Calculations on Cd3S2Se (Cm) with MACE-MPA-0 (machine-learned potential) yield a volume of 28 Å³/atom.
With DFT (PBE), we obtain for Zr₅Te₂Se₂ (C2/m, No. 12) a volume of 24 Å³/atom.
Calculations on Ge₂Si (P3m1, No. 156) with PET-OMat-S (machine-learned potential) yield a volume of 23 Å³/atom.
With vdW-DF-cx, we obtain for cubic PbTiO₃ a volume of 12 Å³/atom. In the lab, PbTiO3 (P4mm) shows a volume of 12.63 Å³/atom (diffraction).
With MACE-MPA-0 (machine-learned potential), we obtain for ordered Mg₀.₆₂₅Zn₀.₃₇₅O (R3m, No. 160) a volume of 10 Å³/atom.
Calculations on the Ag-Al compound AgAl (P6̄m2, No. 187) with PET-OMat-S (machine-learned potential) yield a volume of 17 Å³/atom. When AgAl (R-3m) is measured, the volume is 17.18 Å³/atom (diffraction).
Calculations on Ga₃NO₃ (P6₃/m, No. 176) (biaxial ε∥ = -1.2%, (101̄0) plane) with PET-MAD-S 1.6 (machine-learned potential) yield a volume of 13 Å³/atom.
With DFT (PBEsol), we obtain for SnSi₂C₃ (I4̄m2, No. 119) a volume of 12 Å³/atom.
Calculations on wurtzite MgTe (P63mc) (+1.6% biaxial strain in the (11-20) plane) with PET-MAD-S 1.6 (machine-learned potential) yield a volume of 34 Å³/atom. In experiments on unstrained MgTe (P63mc), the volume is 33.00 Å³/atom (diffraction).
With DFT (PBE), we obtain for lead hafnium niobium oxide (Pb₂HfNbO₆) (P4/mmm, No. 123) a volume of 14 Å³/atom.
With DFT (PBEsol), we obtain for Hf3VO8 (C2/m) (+1% uniaxial strain along [010]) a volume of 12 Å³/atom.
With PET-OMat-S (machine-learned potential), we obtain for the Ir-Tl-Pb compound Ir₂TlPb₂ (P3̄m1, No. 164) ([0001] axis strained uniaxially by +2.4%) a volume of 23 Å³/atom.
Calculations on ordered Hf₀.₂Ti₀.₈N (I4/m, No. 87) ([001] axis strained uniaxially by +2%) with DFT (PBE) yield a volume of 10 Å³/atom.
Calculations on Cs₂AgBiBr₆ double perovskite (biaxial ε∥ = -2.4%, (001) plane) with DFT (PBE) yield a volume of 37 Å³/atom.
With DFT (PBE), we obtain for Ti2SiGe3 (C2) (+0.5% uniaxial strain along [001]) a volume of 16 Å³/atom.
With DFT (PBE), we obtain for the Pd-Ag compound PdAg₃ (I4/mmm, No. 139) a volume of 17 Å³/atom.
With DFT (r2SCAN), we obtain for double perovskite LiBa₂ReO₆ a volume of 13 Å³/atom.
With DFT (r2SCAN), we obtain for ordered W₀.₂₅Mo₀.₇₅Si₂ (C2/m, No. 12) (biaxial ε∥ = -1.6%, (001) plane) a volume of 13 Å³/atom.
With PET-OMat-S (machine-learned potential), we obtain for L12 TiPt3 (Pm-3m) (-0.5% biaxial strain in the (110) plane) a volume of 15 Å³/atom. Measurements on unstrained TiPt3 (Pm-3m) find a volume of 14.80 Å³/atom (diffraction).
Calculations on ordered Zr₀.₅Ti₀.₅O₂ (P2₁/m, No. 11) (at a pressure of 6 GPa) with DFT (PBEsol) (remark: doubtful: the cell's symmetry or starting geometry may have kept it from a lower structure) yield a volume of 10 Å³/atom.
Calculations on magnesium zinc oxide (MgZn₂O₃) (Cm, No. 8) ([100] axis strained uniaxially by +1.6%) with rigid-ion Morse (force field) yield a volume of 12 Å³/atom.
With DFT (PBEsol), we obtain for ordered Zn₀.₅Cd₀.₅In₂Se₄ (C2, No. 5) a volume of 27 Å³/atom.
With SevenNet-l3i5 (machine-learned potential), we obtain for manganese aluminum silicide (Mn₆AlSi) (Pm3̄, No. 200) a volume of 11 Å³/atom.
With PET-OMat-S (machine-learned potential), we obtain for the Ce-Co-Ga compound CeCo₂Ga₂ (I4/mmm, No. 139) a volume of 17 Å³/atom.